DFT results

Within r²SCAN, KRuAsO6 (P312) is found to have a m*_DOS (electrons) of 4.7 m0, an effective DOS Nc (T = 300 K) of 2.6e+20 per cm³, a gap to the next-higher conduction band of 0.41 eV, a mh* of 2.0 m0, a density of states effective mass of holes of 3.5 m0 and an effective density of states for holes at T = 300 K of 1.6e+20 per cm³.
MgZr4In (#65) was studied in r²SCAN, where its In quadrupolar coupling magnitude equals 176 MHz and its highest In NQR frequency equals 29.4 MHz.
Within r²SCAN, YCuPb (#186) (remark: metallic, and in good metals electrons carry most of the heat) is found to have a Pugh ratio (K/G) of 1.51, a longitudinal wave speed cL of 4.04 km/s, a transverse speed of sound of 2.40 km/s, a Debye velocity of 2.65 km/s, a Debye characteristic temperature of 280 K and a minimum lattice contribution to the thermal conductivity of 0.62 W/m·K.
DyFe2B2 (#139) was studied in r²SCAN, where its occupation n_5d per Dy atom equals 2.1, its centroid of the occupied Dy 5d PDOS (EF = 0) equals -3.40 eV, its occupation n_3d per Fe atom equals 6.7, its centroid of the occupied Fe 3d PDOS (EF = 0) equals -2.73 eV, its occupation n_2p per B atom equals 2.6 and its centroid of the occupied B 2p PDOS (EF = 0) equals -3.20 eV.
Experiment gives Nb2O5 (amorphous) a band gap of 3.4 eV. Experiment gives Nb2O5 (orthorhombic, Pbam) a band gap of 3.5 eV. Within HSE, niobia (#1) is found to have a calculated smallest direct band-gap energy Eg,dir of 3.47 eV and a calculated Eg^SOC of 3.04 eV.
Within r²SCAN+rVV10, Al2SbP (#122) is found to have a single-crystal elastic constant C11 of 110 GPa, a single-crystal elastic constant C12 of 53.3 GPa, a single-crystal elastic constant C13 of 54.4 GPa, a single-crystal elastic constant C33 of 109 GPa, a single-crystal elastic constant C44 of 52.9 GPa and a single-crystal elastic constant C66 of 52.1 GPa.
Within r²SCAN+rVV10, KTl2LaBr6 (#14) is found to have a mean K Bader volume of 21.4 Å3, a mean Tl Bader volume of 32.8 Å3, a mean La Bader volume of 21.5 Å3 and a mean Br Bader volume of 41.7 Å3.
CaMg9Ga3 (C2/m) was studied in r²SCAN, where its single-crystal elastic constant C44 equals 31.3 GPa, its single-crystal elastic constant C55 equals 19.9 GPa, its single-crystal elastic constant C66 equals 21.3 GPa, its single-crystal elastic constant C15 equals 0.5 GPa, its single-crystal elastic constant C25 equals -4.9 GPa and its single-crystal elastic constant C35 equals 0.8 GPa.
cadmium chloride hydroxide (#186) was studied in r²SCAN+rVV10 shifted to the HSE06 gap, where its static refractive index n(0) equals 1.83, its ε_inf equals 3.35, its refractive index at 589 nm equals 1.86, its long-wavelength birefringence equals 0.014, its optical birefringence at 589 nm equals 0.020 and its Vd equals 38.
Sc2RhIrAl4 (#38) was studied in r²SCAN, where its enthalpy of formation equals -0.88 eV atom⁻¹.
Within r²SCAN, CaGdNi2P2 (#194) is found to have a magnetic polarization J of 0.78 T and a P(EF) of 28 %.
BeAl2S4 (I-42m) was studied in HSE, where its calculated smallest direct band-gap energy Eg,dir equals 4.00 eV and its calculated Eg^SOC equals 3.98 eV.
Y3Ni4Si4 (#71) was studied in r²SCAN, where its ρ × λ (worst axis) equals 27.2 ×10⁻¹⁶ Ω m².
Na3GdCl6 (#146) was studied in r²SCAN+rVV10, where its magnetic polarization J equals 0.32 T.
LaMgCoAl2 (#123) was studied in r²SCAN, where its calculated E_gap equals 0.00 eV.
Ni2RhPt (#139) was studied in r²SCAN, where its Fermi-level DOS projected onto Ni 3d orbitals (per eV per Ni atom) equals 1.43, its Fermi-level DOS projected onto Rh 4d orbitals (per eV per Rh atom) equals 0.86 and its Fermi-level DOS projected onto Pt 5d orbitals (per eV per Pt atom) equals 0.63.
Within r²SCAN, EuAuAl (#62) is found to have a G of 28.1 GPa, a tensile modulus of 74.5 GPa, a ν of 0.33, a crystallographic density Dx of 9.31 g/cm^3, a bulk modulus under hydrostatic loading of 71.4 GPa and a universal elastic anisotropy index of 0.46.
Within r²SCAN, CaPd5Bi2 (#71) is found to have an EFG tensor eigenvalue Vzz for Ca of 2.94 ×10²¹ V/m², a Ca-site field-gradient asymmetry parameter of 0.52, a Ca quadrupolar coupling magnitude of 2.90 MHz, a highest Ca NQR frequency of 0.603 MHz, an EFG tensor eigenvalue Vzz for Bi of -51.8 ×10²¹ V/m² and a Bi-site field-gradient asymmetry parameter of 0.32.
Within r²SCAN+U, MnNbO4 (#6) is found to have an occupation n_3d per Mn atom of 4.9, a barycentre of the filled part of the Mn 3d band referenced to the valence band edge Ev of -3.39 eV, an occupation n_4d per Nb atom of 2.5, a barycentre of the filled part of the Nb 4d band referenced to the valence band edge Ev of -4.14 eV, an occupation n_2p per O atom of 4.9 and a barycentre of the filled part of the O 2p band referenced to the valence band edge Ev of -2.96 eV.
Measurements on GeO2 (P42/mnm) find an electronic permittivity of 4.1 (in the basal plane). Measurements on GeO2 (amorphous) find a refractive index of 1.6. Measurements on GeO2 (hexagonal, P3121) find a size of the birefringence of 0.04. germanium oxide (#1) was studied in r²SCAN shifted to the HSE06 gap, where its static refractive index n(0) equals 1.58, its ε_inf equals 2.50, its refractive index at 589 nm equals 1.60, its long-wavelength birefringence equals 0.019, its optical birefringence at 589 nm equals 0.020 and its Vd equals 50.
TaMoSe2S2 (#187) was studied in r²SCAN+rVV10, where its D(EF) equals 0.38 per eV per atom.
Within r²SCAN, Ca6In5Bi (#65) is found to have a single-crystal elastic constant C11 of 74.6 GPa, a single-crystal elastic constant C12 of 10.4 GPa, a single-crystal elastic constant C13 of 31.9 GPa, a single-crystal elastic constant C22 of 68.6 GPa, a single-crystal elastic constant C23 of 27.0 GPa and a single-crystal elastic constant C33 of 51.1 GPa.
HfNbMo4 (#216) was studied in r²SCAN, where its interband ε2 at 0.5 eV equals 31, its interband ε2 at 0.75 eV equals 29, its interband ε2 at 1 eV equals 31, its interband ε2 at 1.25 eV equals 40, its interband ε2 at 1.5 eV equals 42 and its interband ε2 at 2 eV equals 41.
Y3SnN (#221) was studied in r²SCAN, where its mean Y Bader volume equals 17.0 Å3, its mean Sn Bader volume equals 43.4 Å3 and its mean N Bader volume equals 15.7 Å3.
Sc2MnNiGa4 (#38) was studied in r²SCAN, where its avg. Bader charge (Sc) equals 1.53 e, its avg. Bader charge (Mn) equals -0.11 e, its avg. Bader charge (Ni) equals -0.76 e and its avg. Bader charge (Ga) equals -0.55 e.
Y4ZnIn (#123) was studied in r²SCAN, where its real relative permittivity (n² − k²) at 633 nm equals 0.59 and its imaginary part of the dielectric constant at a wavelength of 633 nm equals 17.
Zr2ZnAl (#123) was studied in r²SCAN, where its 450 nm reflectance equals 48 %, its 550 nm reflectance equals 48 %, its 633 nm reflectance equals 51 % and its 650 nm reflectance equals 52 %.
MnCu4Zn (#123) was studied in r²SCAN, where its enthalpy of formation equals -0.04 eV atom⁻¹.
Within r²SCAN+U shifted to the HSE06 gap, BaLaMnSnO6 (#8) is found to have a principal index of refraction at λ = 589 nm with vibration direction 55° from c of 2.20, a n (E ∥ b, λ = 589 nm) of 2.25 and a refractive index for 589 nm light polarised at an angle of 22° to the a-axis of 2.31.
BaLa3Au4 (#6) was studied in r²SCAN, where its interband ε2 at 3 eV equals 6.3 and its interband ε2 at 5 eV equals 6.8.
Within r²SCAN, Gd3Ni2 (C2/m) is found to have a shortest Ni–Ni bond length of 2.58 angstrom and a first-neighbor distance r(Gd–Ni) of 2.77 angstrom.
Within r²SCAN+rVV10, Pd4InSb12 (#204) is found to have an interband ε2 at 0.5 eV of 91, an interband ε2 at 0.75 eV of 55, an interband ε2 at 1 eV of 38, an interband ε2 at 1.25 eV of 31, an interband ε2 at 1.5 eV of 25 and an interband ε2 at 2 eV of 23.